DFT results

When Zr$_2$NbCN$_2$ (P-3m1) (using the Zr$_2$VCN$_2$ cell parameters) is calculated with GGA-PBEsol, the resistivity times mean free path, ρλ (along c) is 11.09 10⁻¹⁶ Ω m².

We ran MACE-MPA-0 (machine-learned potential) on WVC$_2$ (P-4m2) and found that its lowest optical phonon at the zone centre (negative if imaginary) is 106.2 cm⁻¹.

We ran LDA on TiTaCN (P4/mmm) (on the lattice of HfTaCN) and found that its density of states within about 0.2 eV of the Fermi level is 0.396 states/eV per atom and its mean Fermi velocity is 7.136 10⁵ m/s.

We ran LDA on In$_3$BN$_4$ (P-43m) and found that its formation energy is -0.23 eV/atom.

When fcc La (Fm-3m) is calculated with GGA-PBE, the volume is 36.8 Å³/atom. Experimentally, it has a volume of 37.30 Å³/atom (diffraction).

When Na$_2$LiY$_3$S$_6$ (C2/m) is calculated with PET-OMAD-S (machine-learned potential), the bulk modulus is 47 GPa.

When 2H-SiGe (-1.6% biaxial strain parallel to (0001)) is calculated with GLLB-SC, the electron effective mass is 0.27 m_e.

We ran rev-vdW-DF2 on C (R-3m) (at 4 GPa) and found that its change in volume is -7.136 %.

We ran CHGNet 0.3.0 (machine-learned potential) on niccolite (NiAs) (-1.5% strain applied along the [0001] axis) and found that its energy relative to the unstrained cell is 0.894 meV/atom and its uniaxial stress, positive in tension is -1.344 GPa.

When Nowotny–Juza LiZnN (+3% biaxial strain parallel to (111), zero out-of-plane strain) is calculated with PBE0@PBE (remark: doubtful: a single step from semilocal orbitals may not be sound here), the calculated smallest direct gap is 2.080 eV. In the lab, unstrained LiZnN (F-43m) shows a band gap of 1.91 eV (at an unstated temperature).

We ran GGA-PBEsol on Hf$_3$ScB$_8$ (P6/mmm) and found that its density is 9.475 g/cm³, its mean distance to the nearest neighbour is 2.035 Å, its lattice constant a is 6.255 Å, its lattice constant c is 3.450 Å, its mean distance from Hf to its 12 nearest neighbours is 2.497 Å and its mean distance from Sc to its 12 nearest neighbours is 2.496 Å.

When parascandolaite (KMgF$_3$) (P = 9 GPa) is calculated with PW91, the electron effective mass is 0.52 m_e.

When cubic ScN (P = 4 GPa) is calculated with PET-OMat-S (machine-learned potential), the volume is 11.3 Å³/atom. As measured, ScN (Fm-3m) at ambient pressure has a volume of 10.94 Å³/atom (diffraction).

We ran GGA-PBEsol on NaTaN$_2$ (R-3m) (-2.4% biaxial strain parallel to (11-20)) and found that its bulk modulus is 170 GPa.

We ran GGA-PBEsol on LuS (Fm-3m) (using the ScS cell parameters) and found that its electron-phonon coupling constant λ is 0.537 and its electrons' mean free path at 300 K is 6.912 nm.

When CaMg$_2$N$_2$ (P-3m1) (-1.6% biaxial strain parallel to (0001)) is calculated with LDA, the energy relative to the unstrained cell is 5.898 meV/atom and the mean in-plane stress, positive in tension is -4.692 GPa.

We ran PET-OMAD-S+D3(BJ) (machine-learned potential) on 2H-SnS$_2$ (-1.5% biaxial strain parallel to (0001), zero out-of-plane strain) and found that its energy relative to the unstrained cell is 5.208 meV/atom and its mean in-plane stress, positive in tension is -2.735 GPa.

When B19 WIr (Pmma) (-0.75% biaxial strain parallel to (001)) is calculated with r²SCAN, the density of states within about 0.2 eV of the Fermi level is 0.592 states/eV per atom, the mean Fermi velocity is 5.999 10⁵ m/s, the Drude plasma energy (mean over directions) is 6.792 eV, the resistivity times mean free path, ρλ (mean over directions) is 7.301 10⁻¹⁶ Ω m², the energy relative to the unstrained cell is 3.987 meV/atom and the mean in-plane stress, positive in tension is -5.876 GPa.

When delta-TiH$_2$ (P = 4 GPa) is calculated with GGA-PBEsol, the density of states within about 0.2 eV of the Fermi level is 0.548 states/eV per atom, the mean Fermi velocity is 1.985 10⁵ m/s, the Drude plasma energy (mean over directions) is 3.010 eV and the resistivity times mean free path, ρλ (mean over directions) is 10.51 10⁻¹⁶ Ω m².

We ran PET-OMAD-S (machine-learned potential) on NiSbS (P213) and found that its shear modulus (Hill average) is 58.35 GPa, its Young's modulus (Hill average) is 148.3 GPa, its elastic constant C11 is 195.1 GPa, its elastic constant C12 is 64.32 GPa, its elastic constant C44 is 54.07 GPa and its Poisson's ratio (Hill average) is 0.271.

When zincblende AlAs (uniaxial ε_[001] = +4.5%, ε$_⊥$ = 0) is calculated with GGA-PBE, the energy relative to the unstrained cell is 15.04 meV/atom and the uniaxial stress, positive in tension is 4.489 GPa.

We ran PET-OMAD-S (machine-learned potential) on PtCu (P-6m2) and found that its volume is 13.4 Å³/atom.

We ran GGA-PBEsol on NiCu2 (Immm) and found that its volume is 11.0 Å³/atom.

We ran Stillinger-Weber (force field) on CdHgSe2 (R3m) and found that its volume is 27.9 Å³/atom.

We ran PET-OMAD-S (machine-learned potential) on Al$_3$BN$_4$ (P-43m) and found that its formation energy is -1.24 eV/atom.

We ran GGA-PBE on zincblende CdS (F-43m) (remark: doubtful: it includes the strain energy of another functional's geometry) and found that its energy relative to the wurtzite structure is -1.07 meV/atom.

We ran r2SCAN+rVV10 on δ-LiAlO$_2$ and found that its volume is 7.7 Å³/atom. Experimentally, LiAlO2 (P41212) has a volume of 10.43 Å³/atom (345 K, diffraction).

We ran LDA on α-MoB$_2$ (P = 10 GPa) and found that its density of states within about 0.2 eV of the Fermi level is 0.467 states/eV per atom and its mean Fermi velocity is 6.754 10⁵ m/s.

When GeSiC$_2$ (P-4m2) (+1% biaxial strain parallel to (100)) is calculated with PET-OMat-S+D3(BJ) (machine-learned potential), the volume is 11.2 Å³/atom.

When V (Im-3m) (+0.5% uniaxial strain along [001]) is calculated with GGA-PBE, the volume is 13.5 Å³/atom. Measurements on unstrained V (Im-3m) find a volume of 13.82 Å³/atom (diffraction).

When sphalerite ZnTe is calculated with LDA, the calculated smallest direct gap is 1.332 eV. Experiment gives it a band gap of 2.26 eV (298 K).

We ran HSE06@PBE on GaAl$_2$SbAs$_2$ (I-4m2) and found that its calculated band gap is 1.64 eV.